First-principles data

compound  symmetry  system  functional  remark  result  observed
film of SiO2 on (001) Si0.5Ge0.5 fully strained to Si  -  Si atom (bonded to 2 O at 1.67 Å, 1 B at 1.94 Å and 1 Ge at 2.42 Å; bonded to the added B; 0.5 Å into the amorphous SiO2 from the interface) at a Si dangling bond (backed by two Si and one Ge, a centre of the Pb family) with B in place of the Si (charge -1; spin moment 1 μB; 1.1 Å into the Si0.5Ge0.5 from the interface) in a stack  HSE06 ΔSCF  atoms' shifts narrowly missed their lab check; one small model of the interface; the alloy is an ordered stand-in; the mean of any spin-split line; the frozen core made Si's shifts 12% too large in test molecules  core-level Si 2p binding-energy shift (relative to the same atom without the defect) -0.73 eV  -
dissociative electron attachment to gas-phase WF5(NH2) yielding WF4(NH2)⁻ + F  -  -  ωB97M-V//ωB97X-D3(BJ)  not checked against measurements  thermochemical threshold energy at 0 K 2.70 eV  -
am-In2O3  -  O atom (bonded to 4 In at 2.10 to 2.24 Å), defect-free, melt-quenched sample 2  LAK on r²SCAN geometries  such values missed their lab check; a learned potential made the glass  quadrupole coupling C_Q of ¹⁷O -2.47 MHz  -
amorphous In-Zn-O with In:Zn = 1:3  -  Zn atom (neighbours O at 1.94, 1.95, 1.97 and 2.03 Å; H at 1.85 Å; nearest metal Zn at 2.70 Å; 1.85 Å from the defect) at interstitial H (charge 0; as H on metal; nearest metals Zn at 1.7 Å, Zn at 1.9 Å, In at 2.1 Å, In at 2.7 Å and Zn at 3.1 Å)  HSE06 on r²SCAN geometries  a learned potential made the glass; the structure isn't a minimum in HSE06; the isotropic part lacks core polarization; this form is never the stable one in HSE06  isotropic ⁶⁷Zn hyperfine coupling -40.0 MHz; principal ⁶⁷Zn hyperfine value (smallest in size) -30.8 MHz; principal ⁶⁷Zn hyperfine value (middle in size) -42.1 MHz; principal ⁶⁷Zn hyperfine value (largest in size) -47.1 MHz  -
HfCl4-adsorbed hydroxylated m-ZrO2 (-111) surface, 4.5 bridging OH groups/nm²  -  undissociated, 0.75 molecules/nm²  r²SCAN+rVV10  a bond of the surface opens  net Bader charge on the adsorbate -0.18 e; vacuum level shift on adsorption 1.14 eV  -
amorphous Si3N4 surface with 4.3 NH2 nm⁻² and 4.3 NH nm⁻²  -  reaction Mo(CO)6 → MoC6O6(NH2)* (in which the surface's Si-N bond parts, with what it took from the surface in brackets) at a full inhibitor layer of acetylacetone (enol) (bound by Hacac + NH2* → C5H7O2* + NH3; 3.4 per nm²), supercell area of 1.16 nm²  ωB97M-V//r²SCAN+rVV10  not checked against measurements; from a constrained structure, not a true saddle; its edge-sharing tetrahedra may be unusually reactive; one patch of a glass that a learned potential made; the slab has a lower form  transition-state energy (relative to the separated reactants) 3.97 eV; activation barrier (from the adsorbed state) 4.51 eV; shift of the transition-state energy by the inhibitor (inhibited less uninhibited surface, each at its best site) 2.81 eV  -
CH3CHCH2* → CH3CHCH* + H* on the Al-terminated Al3Ti(110) surface  -  -  rev-vdW-DF2  this method missed its lab check  activation barrier from the adsorbed reactant 0.85 eV; energy of the transition state relative to the gas-phase reactant 0.44 eV  -
gas-phase dissociative electron attachment e⁻ + SiMe2(OMe) → SiMe(OMe)⁻ + CH3  -  -  ωB97M-V//ωB97X-D3(BJ)  not checked against measurements  thermochemical threshold energy at 0 K 2.08 eV  -
gaseous Zr2(acac)2(OiPr)6  -  from the crystal with space group P-1, 1 formula unit per primitive cell  rev-vdW-DF2  -  dipole moment 0.00 D; lowest harmonic wavenumber 14 cm-1; mean Zr-O bond length 2.108 Å; mean bridged Zr-Zr distance 3.486 Å  -
wurtzite Al0.75Sc0.25N with Zr on 6.25% of the cation sites and compensating vacancies on 2.08% of the cation sites  -  (0001) film at +2% biaxial strain, one quasi-random Al32Sc12Zr3N48 cell  r²SCAN+rVV10  -  mean Bader charge of Al 2.49 e; mean Bader charge of Sc 1.90 e; mean Bader charge of Zr 2.33 e; mean Bader charge of N -2.28 e  -
an N vacancy near the interface of SiO2 on the polar faces of GaN  -  1.3 Å into the GaN from interface 1, the Ga face, (0001), of GaN against SiO2, at a site bonded to 4 Ga  DFT-r2SCAN  one site in one model; the defect moves or rebonds away from this site; includes a wider rearrangement of the stack; not converged with the cell's size; the same calculation in HSE06 missed its lab check  effective correlation energy U (charge +2) -0.47 eV; effective correlation energy U (charge +1) 1.12 eV  -
Ga2NiY  Cmcm, #63  a < c < b  DFT-r2SCAN  -  lattice constant a 4.069 Å; lattice constant b 10.172 Å; lattice constant c 6.624 Å  a = 4.131, b = 10.05, c = 6.62 Å (diffraction, on the paper's own axes)
amorphous InGaZnO_x (In/Ga/Zn molar ratio 2/1/2)  -  O atom (bonded to 2 In and 1 Zn; 3.93 Å from the defect) at an O vacancy (charge 0; the missing O was bonded to 2 In and 2 Zn; nearest metals In at 2.0 Å, In at 2.2 Å, Zn at 2.6 Å, Zn at 3.1 Å and In at 3.7 Å)  DFT-r2SCAN  such values missed their lab check; a learned potential made the glass; it may ionize in a larger cell; the sign means little, as η is near 1  quadrupole coupling C_Q of ¹⁷O 3.15 MHz; field-gradient asymmetry η 1  -
amorphous InGaZnO_x (In/Ga/Zn molar ratio 1/1/4)  -  O atom (bonded to 1 Ga and 3 Zn; 3.43 Å from the defect) at an O vacancy (charge 0; the missing O was bonded to 1 In, 1 Ga and 2 Zn; nearest metals Ga at 1.6 Å, Zn at 1.7 Å, In at 2.4 Å, Zn at 2.6 Å and Zn at 3.3 Å)  HSE06 on r²SCAN geometries  such values missed their lab check; a learned potential made the glass  quadrupole coupling C_Q of ¹⁷O 2.58 MHz  -
an O vacancy holding one H in amorphous In-Ga-Zn oxide (In:Ga:Zn = 5:1:3)  -  Fermi level at the conduction band minimum, against ½O2 and ½H2  DD-PBE0  a learned potential made the glass; not checked against measurements; some of its traps are shallow in r2SCAN, and may ionise in a larger cell  standard deviation over sites of the formation energy (charge -1) 0.36 eV  -
Ir(111), with a quarter layer of O in fcc hollows (2×2)  -  surface O atom (bonded to Ir, and to C and Al of the adsorbate; 0.9 Å above the adsorbate-free surface's top heavy atom) beside reacted AlMe2Cl (split into CH3AlCl (on Ir and O) and CH3 (on O)), coverage 0.98 per nm²  r²SCAN on r²SCAN+rVV10 geometries  other products may be lower  Bader charge of O (ground state) -1.26 e; Bader charge of O (with the core hole, counting its charge) -0.79 e  -
low quartz (O2Si)  -  N_i defect, lowest-energy configuration for each charge state  DFT-r2SCAN  not checked against measurements  relaxation volume (charge +1, Fermi level at the valence band top) 8.4 Å³; relaxation volume (charge +1, Fermi level at the conduction band bottom) 23.4 Å³; slope of the formation energy with tensile biaxial strain in the (001) plane (charge +1, Fermi level at the valence band top) -28 meV/%; slope of the formation energy with tensile strain under uniaxial stress along [100] (charge +1, Fermi level at the valence band top, minimum over orientations) -24 meV/%; slope of the formation energy with tensile strain under uniaxial stress along [100] (charge +1, Fermi level at the valence band top, maximum over orientations) 1 meV/%  -
the gas-phase ligand exchange RhCl(CO)2 + SiH3N(CH3)2 → Rh(N(CH3)2)(CO)2 + SiH3Cl  -  -  CCSD(T)//ωB97X-D3(BJ)  not checked against measurements  reaction enthalpy at 298 K 12.0 kJ/mol  -
decomposition of the BO adsorbate to B and O adatoms on rhodium (211)  -  -  RPBE//rev-vdW-DF2  not checked against measurements  reaction energy (each species adsorbed separately) 0.79 eV  -
amorphous Ga-Zn oxide (Ga:Zn = 1:5)  -  Zn atom (neighbours O at 1.95, 1.98, 2.03 and 2.13 Å; nearest metal Zn at 2.87 Å; 3.05 Å from the defect) at an O vacancy (charge +1; the missing O was bonded to 4 Zn; nearest metals Zn at 1.8 Å, Zn at 2.3 Å, Zn at 2.5 Å, Zn at 2.7 Å and Zn at 3.1 Å)  HSE06 on r²SCAN geometries  a learned potential made the glass; it may ionize in a larger cell; this form is never the stable one in HSE06  net s spin on the atom (in its PAW sphere) 0.007 electrons; net p spin on the atom (in its PAW sphere) 0.006 electrons; net d spin on the atom (in its PAW sphere) 0.004 electrons  -
Al6 cluster adsorbed on Si(111) with 1 ML H (H to top Si atom ratio of 1:1)  -  most favorable adsorption geometry found, cluster unreacted with the surface  HSE06+D3(BJ)//r²SCAN+rVV10  the same calculation in r2SCAN+rVV10 missed its lab check; a larger cell may hold a lower, longer shape; rests on an intact structure that is metastable against reacting with the surface; the heaped form may be barely stable, or a saddle  binding energy per atom against free atoms (positive if bound) 2.17 eV; energy to split into adsorbed clusters of 4 and 2 atoms 2.57 eV  -
SiH3SiHSiH3 adsorbed on Si-terminated tetragonal MoSi2(112) precovered with 16.9 Si per nm²  -  1.24 nm² cell  rev-vdW-DF2  the surface itself rearranges; the layer rearranges into a lower form than its reference; the layer has a lower arrangement that the search missed  shortest bond from adsorbate Si to surface Si 2.36 Å; longest Si-H bond length within the adsorbate 1.51 Å; Si-Si bond length within the adsorbate 2.36 Å  -
bare (110) face of NiAl  -  Zr atom (bonded to 4 Cl, and to Ni of the surface) of intact adsorbed ZrCl4, θ = 1.08 nm⁻²  r²SCAN ΔSCF on r²SCAN+rVV10 geometries  its lab check passed, but had no case like this; its calibration, in a metal, may not carry over; less sure for a transition metal in a compound  core-level Zr 3d5/2 binding energy (from the Fermi level, calibrated to one measured line) 180.64 eV  -
gaseous MePO3H2⁺  -  doublet, cation of: methylphosphonic acid  ωB97X-D3(BJ)  -  Hirshfeld spin population on each OH group 0.05; Hirshfeld spin population on the O atom that bears no H 0.86  -
alpha-Al2O3  R-3c  Rh on Al's site, net spin 1 μB at charge +1 and 0 μB at charge 0  DD-r²SCAN  such values missed their lab check  relaxation energy (charge +1, from the geometry of charge 0) 0.99 eV; Huang Rhys factor (charge +1, from the geometry of charge 0) 11; effective phonon energy (charge +1, along the +1/0 configuration coordinate) 85 meV; relaxation energy (charge 0, from the geometry of charge +1) 1.01 eV; Huang Rhys factor (charge 0, from the geometry of charge +1) 11; effective phonon energy (charge 0, along the +1/0 configuration coordinate) 85 meV  -
clean (110) surface of molybdenum  -  reaction MoOCl4 → MoCl4* + O* at a full inhibitor layer of acetylacetone (enol) (bound by Hacac → C5H7O2* + ½ H2; 3.3 per nm²), supercell area 1.54 nm², p_gas = 10 Pa  transition-state theory on optB88-vdW//r²SCAN+rVV10  not checked against measurements; each molecule is taken to wait as the bound ion; from a constrained structure, not a true saddle; other bonds change too; the adsorbed precursor is ionized, so this holds only at about one per cell; the inhibitors move aside, over an unknown barrier; the product can fall back, so it assumes a further step that takes 1 s; with estimated vibrations  log10 of the net rate per site in s⁻¹, ignoring competing reactions (250 °C) -10.7; log10 of the net rate per site in s⁻¹, ignoring competing reactions (400 °C) -8.6; log10 of the net rate per site in s⁻¹, ignoring competing reactions (550 °C) -8.8  -
gas-phase reaction Mo(OtBu)6 + H2O → Mo(OH)(OtBu)5 + tBuOH  -  -  ωB97M-V//PBE0-D3(BJ)  not checked against measurements  reaction enthalpy at 298 K 0.4 kJ/mol; Gibbs energy of reaction at 298 K and 1 bar -14 kJ/mol; Gibbs energy of reaction at 500 K and 1 bar -24 kJ/mol; Gibbs energy of reaction at 700 K and 1 bar -34 kJ/mol  -
wurtzite OZn  -  Si_Zn defect, q = +2, defect density 1×10²⁰ cm⁻³, without phonon-carrier scattering, orientational average  PBEsol (partly with r²SCAN force constants) + T-matrix and Boltzmann transport  the same calculation in r2SCAN missed its lab check on dopants that give free carriers; the defect's scattering is probably a little low  lattice thermal conductivity at 300 K (free paths limited by boundaries to 20 nm) 8.32 W/(m K); lattice thermal conductivity at 300 K (free paths limited by boundaries to 100 nm) 15.0 W/(m K); lattice thermal conductivity at 300 K (free paths limited by boundaries to 1000 nm) 24.4 W/(m K)  -
supported Mo_4 cluster on bare TiC(100)  -  lowest-energy flat-lying configuration  r²SCAN+rVV10  -  shortest Mo-Mo distance within the cluster 2.39 Å; shortest distance to a surface C atom 1.98 Å; net Bader charge on the cluster 0.93 e; net Hirshfeld spin moment on the cluster 1.6 μB; adhesion energy against the free cluster frozen in this shape (positive if bound) 10.74 eV  -
Al2O3 film on the GaN(0001) substrate  -  O atom (bonded to 3 Al at 1.81 to 1.85 Å; 2.6 Å from the defect's centre; 5.0 Å into the amorphous Al2O3 from the interface at the Ga face (0001) of GaN) at an O vacancy (charge +2; 3.6 Å into the amorphous Al2O3 from the interface at the Ga face (0001) of GaN) in a stack  r²SCAN ΔSCF on HSE06 geometries  atoms' shifts narrowly missed their lab check; one small model of the interface; the glass has partly ordered; includes a wider rearrangement of the stack  core-level O 1s binding-energy shift (relative to the same atom without the defect) 1.38 eV  -
dissociative electron attachment to gas-phase WSCl4 yielding WCl4⁻ + S  -  -  CCSD(T)//ωB97X-D3(BJ)  not checked against measurements; a large triples correction  thermochemical threshold energy at 0 K 1.84 eV  -
IrSi  Pnma  free-standing 0.44 nm diameter [100] nanowire, 6 atoms per repeat, as Ir3Si3  PBEsol on rescaled r²SCAN geometries  this method missed its lab check on elements' work functions; partly reconstructed from the ideal cut  work function 4.61 eV  -